Na6Au7Cd16 (Fm-3m): theory against experiment

Volume. Calculations give 21.88 Å³/atom with DFT (r2SCAN). Measurements give 21.63 Å³/atom (293 K, diffraction).